{"compound": "Ga₃AgSr₂", "space_group": "Pmm2", "method": "HSE06 hybrid DFT", "theoretical band gap [eV]": 0.00}
{"compound": "GaMgLi₂", "space_group": "Fm3̄m", "method": "HSE06 hybrid DFT", "energy of formation [eV per atom]": -0.21}
{"compound": "GaK₃CsI₅", "space_group": "P1", "method": "DFT (PBEsol)", "energy of formation [eV per atom]": -1.38}
{"compound": "GaTa₄SiN₂", "space_group": "P6̄m2", "system": "on the lattice of V4GaSiN2", "method": "MS2", "density of states within about 0.2 eV of the Fermi level [states/eV per atom]": 0.387}
{"compound": "AlYCO", "space_group": "R3̄m", "method": "r2SCAN meta-GGA", "volume [Å³ per atom]": 13.4}
{"compound": "Ba3Lu4O9", "space_group": "R32", "method": "DFT (PBEsol)", "lowest optical phonon at the zone centre (negative if imaginary) [cm⁻¹]": 17.64, "mean electronic relative permittivity": 4.420, "long-wavelength refractive index (mean over directions)": 2.102, "birefringence (extraordinary less ordinary index)": 0.048}
{"compound": "PtMoZr₂", "space_group": "Fm3̄m", "method": "DFT (PBEsol)", "resistivity at 300 K [μΩ cm]": 11.9}
{"compound": "LiRhSe2", "space_group": "R-3m", "method": "PET-OMAD-S (machine-learned potential)", "shear modulus (Hill average) [GPa]": 24.84, "Young's modulus (Hill average) [GPa]": 65.77, "elastic constant C11 [GPa]": 130.9, "elastic constant C12 [GPa]": 59.46, "elastic constant C13 [GPa]": 38.68, "elastic constant C33 [GPa]": 66.83}
{"compound": "SnLaSbO₆", "space_group": "P312", "method": "r2SCAN+D3(BJ)", "theoretical smallest direct gap [eV]": 4.195}
{"compound": "Al₅GaN₆", "space_group": "P3m1", "method": "PET-OMat-S+D3(BJ) (machine-learned potential)", "volume [Å³ per atom]": 10.6}
{"compound": "ordered Cd₀.₇₅Zn₀.₂₅Se₀.₇₅Te₀.₂₅", "space_group": "Cm", "method": "HSE06 hybrid DFT", "volume [Å³ per atom]": 29.0}
{"compound": "ordered Mg₀.₅Cd₀.₅Se₀.₅S₀.₅", "space_group": "Pmm2", "system": "-1.5% biaxial strain in the (001) plane", "method": "DFT (PBEsol)", "volume [Å³ per atom]": 19.7}
{"compound": "ordered Cd₀.₂₅Zn₀.₇₅Te", "space_group": "P4̄3m", "method": "HSE06 hybrid DFT", "theoretical smallest direct gap [eV]": 1.911}
{"compound": "Al₂Co₃V", "space_group": "P4/mmm", "method": "r2SCAN meta-GGA", "remark": "without LO-TO splitting", "top optical phonon [cm⁻¹]": 364}
{"compound": "HgB₂C₈N₈", "space_group": "P3̄m1", "system": "+1.5% biaxial strain in the (0001) plane", "method": "PET-MAD-S 1.6+D3(BJ) (machine-learned potential)", "remark": "without LO-TO splitting", "top optical phonon [cm⁻¹]": 2202}
{"compound": "Mn₃FeB₂", "space_group": "Fmm2", "system": "+1% biaxial strain in the (001) plane", "method": "r2SCAN meta-GGA", "lowest optical phonon at the zone centre (negative if imaginary) [cm⁻¹]": 253.1}
{"compound": "ordered Cd₀.₄Hg₀.₆S₀.₆Se₀.₄", "space_group": "Imm2", "system": "+2.4% biaxial strain in the (001) plane", "method": "Stillinger-Weber (force field)", "energy relative to the unstrained cell [meV/atom]": 7.798, "mean in-plane stress, positive in tension [GPa]": 1.942}
{"compound": "spinel Ga₂CdO₄", "method": "HSE06+BSE", "refractive index at 589 nm with excitons": 2.117}
{"compound": "AlAuRh₂", "space_group": "P4/mmm", "method": "HSE06 hybrid DFT", "elastic constant C44 [GPa]": 132.6}
{"compound": "ordered Sn₁.₅Si₁.₅Pb", "space_group": "Amm2", "method": "MACE-MPA-0 (machine-learned potential)", "lowest optical phonon at the zone centre (negative if imaginary) [cm⁻¹]": 24.21}
{"compound": "Mg2Si", "space_group": "Fm-3m", "method": "DFT (PBEsol)", "volume [Å³ per atom]": 21.1, "measured": "volume 21.34 Å³/atom (diffraction)"}
{"compound": "Al₂Ti₂Zr", "space_group": "P4/mbm", "method": "DFT (PBEsol)", "remark": "without LO-TO splitting", "top optical phonon [cm⁻¹]": 433}
{"compound": "BaPdTe", "space_group": "I41md", "method": "DFT (PBEsol)", "volume [Å³ per atom]": 28.3}
{"compound": "Zn₃V", "space_group": "P6₃/mmc", "method": "r2SCAN meta-GGA", "remark": "doubtful", "spin polarisation near the Fermi level [%]": 0.13}